Calculated properties

tetragonal Hf$_{2}$ZrLiN (hafnium zirconium lithium nitride) [P4/mmm, No. 123] | DFT (PBEsol) | lowest zone-centre optic mode frequency (negative when imaginary): 113.4 cm-1
rhombohedral Ca$_{2}$Rh$_{3}$As (calcium rhodium arsenide) [R$\bar{3}$m, No. 166], -0.5% biaxial strain in the (0001) plane | HSE06 hybrid DFT | lowest zone-centre optic mode frequency (negative when imaginary): 96.60 cm-1
rhombohedral ordered Ba$_{0.25}$Ca$_{0.75}$Pb$_{2}$ [R32, No. 155] | DFT (PBEsol) (remark: without LO-TO splitting) | highest optical phonon frequency at Γ: 148 cm-1
cubic Sr$_{4}$Ga$_{6}$O$_{12}$Te [I$\bar{4}$3m, No. 217], on the lattice of Sr4Al6O12Te | HSE06 hybrid DFT | calculated energy gap: 3.50 eV
SiC [Imm2] | r2SCAN meta-GGA | average volume per atom: 11.8 Å3/atom; vs expt.: SiC (27-layer polytype, R3m): volume 10.34 Å³/atom (diffraction)
triclinic NaMgBO$_{3}$ [P$\bar{1}$, No. 2] | DFT (PBEsol) (remark: without LO-TO splitting) | highest optical phonon frequency at Γ: 1279 cm-1
cubic intermetallic TiFe$_{5}$ [F$\bar{4}$3m, No. 216], at 5 GPa | CHGNet 0.3.0 (machine-learned potential) (remark: without LO-TO splitting) | highest optical phonon frequency at Γ: 375 cm-1
monoclinic YInF$_{4}$ (yttrium indium fluoride) [C2/c, No. 15] | HSE06 hybrid DFT | calculated energy gap: 3.55 eV
rhombohedral Zr$_{2}$CO [R3m, No. 160] | DFT-LDA | average DOS within approximately ±0.2 eV of the Fermi level: 0.167 states/eV per atom | average v$_{F}$: 4.352 10⁵ m/s
trigonal Mo$_{2}$RhS$_{2}$Se$_{4}$ [P3m1, No. 156] | rVV10 | enthalpy of formation: -0.43 eV/atom
trigonal TaMoSe$_{2}$Te$_{2}$ [P3m1, No. 156], +1.6% biaxial strain in the (0001) plane, other dimensions held | r2SCAN+rVV10 | lowest zone-centre optic mode frequency (negative when imaginary): 18.56 cm-1
monoclinic ordered Hf$_{0.25}$Zr$_{0.75}$S$_{0.5}$SeTe$_{0.5}$ [Cm, No. 8] | HSE06+D3(BJ) (remark: doubtful: the gap is so narrow that the bands may be crossed or inverted) | calculated energy gap: 0.10 eV
HfTaNb2C4 [Cmmm] | r2SCAN+SOC | average volume per atom: 11.5 Å3/atom
cubic intermetallic CdIrNiPb [F$\bar{4}$3m, No. 216] | HSE06 hybrid DFT | enthalpy of formation: 0.21 eV/atom
triclinic ordered LiSnBr$_{0.5}$Cl$_{2.5}$ [P1, No. 1] | AM05 | average volume per atom: 25.0 Å3/atom
Y2LuAlO6 [R-3], +2% biaxial strain in the (10-10) plane | SevenNet-l3i5+D3(BJ) (machine-learned potential) | average volume per atom: 12.4 Å3/atom
rhombohedral SrCaNBr [R$\bar{3}$m, No. 166], on the lattice of SrCaNI | DFT-LDA (remark: without LO-TO splitting) | highest optical phonon frequency at Γ: 452 cm-1
monoclinic ruthenium monoaluminide (RuAl) [P2/m, No. 10] | HSE06 hybrid DFT | average volume per atom: 13.1 Å3/atom; vs expt.: RuAl (Pm-3m): volume 13.39 Å³/atom (diffraction)
NaNbF6 [Fm-3m] | HSE06 hybrid DFT | average volume per atom: 18.5 Å3/atom
rhombohedral Rh$_{4}$SiP [R$\bar{3}$m, No. 166] | r2SCAN meta-GGA | a-axis lattice constant: 3.923 angstrom | lattice constant c: 19.12 angstrom | D$_{calc}$: 9.204 g/cm^3 | nearest-neighbor distance averaged over all atoms: 2.374 angstrom
orthorhombic Rb$_{2}$Li$_{2}$CaZnSe$_{4}$ [C222, No. 21], +3.38% shear strain between [010] and [001] | r2SCAN meta-GGA | static ε$_{r}$: 10.0
monoclinic ordered ZnTe$_{0.75}$Se$_{0.25}$ [Cm, No. 8] | MACE-MPA-0 (machine-learned potential) (remark: doubtful: this method may have relaxed the cell to another structure than the given one) | bulk elastic modulus: 13 GPa
ZnSbInS4 [Imma] | PET-MAD-S 1.6+D3(BJ) (machine-learned potential) | Voigt–Reuss–Hill shear modulus: 24.91 GPa | polycrystalline Young's modulus (Hill): 66.91 GPa | ν (Hill average): 0.343 | longitudinal wave velocity of the polycrystalline aggregate: 4.765 km s⁻¹ | isotropic aggregate V$_{S}$: 2.329 km s⁻¹ | θ$_{D}$ from the mean sound velocity: 277.0 K
monoclinic CaClI [C2/m, No. 12], at 1 GPa | r2SCAN+D3(BJ) | calculated energy gap: 4.50 eV
monoclinic TlSeO$_{3}$F [P2$_{1}$/m, No. 11] | r2SCAN+D3(BJ)-ATM | average high-frequency dielectric constant: 3.766 | directionally averaged long-wavelength refractive index: 1.941
tetragonal Ba$_{4}$BiTe$_{2}$I [I4/mmm, No. 139] | TPSS (remark: doubtful) | electron effective mass: 0.33 m_e
tetragonal intermetallic Ti$_{3}$Ni$_{2}$Ga [P4/mmm, No. 123] | HSE06 hybrid DFT | average volume per atom: 14.1 Å3/atom
Ni2In-type calcium dihydride [P6$_{3}$/mmc, No. 194], started as P63/mmc | DFT-LDA | average volume per atom: 10.2 Å3/atom; vs expt.: CaH2 (Pnma): volume 12.25 Å³/atom (150 K, diffraction)
cubic intermetallic LiTiRhPb [F$\bar{4}$3m, No. 216] | DFT (PBEsol) | Voigt–Reuss–Hill shear modulus: 48.29 GPa | polycrystalline Young's modulus (Hill): 128.8 GPa | c$_{11}$: 169.9 GPa | c$_{12}$: 108.5 GPa | c$_{44}$: 65.49 GPa
monoclinic intermetallic Rh$_{2}$Co$_{3}$Ni [C2/m, No. 12], +2% uniaxial strain along [001] | r2SCAN meta-GGA | distance from Rh to its farthest first-shell neighbor: 2.693 angstrom | average Poisson strain: -0.648 %
CsPdO6I [P312] | MACE-MPA-0+D3(BJ) (machine-learned potential) | c$_{44}$: 6.16 GPa | ν (Hill average): 0.319 | longitudinal wave velocity of the polycrystalline aggregate: 3.466 km s⁻¹ | isotropic aggregate V$_{S}$: 1.786 km s⁻¹ | θ$_{D}$ from the mean sound velocity: 228.1 K
K2GaCl5 [I4mm] | r2SCAN meta-GGA | average high-frequency dielectric constant: 2.496 | directionally averaged long-wavelength refractive index: 1.580 | optical birefringence (extraordinary minus ordinary): -0.057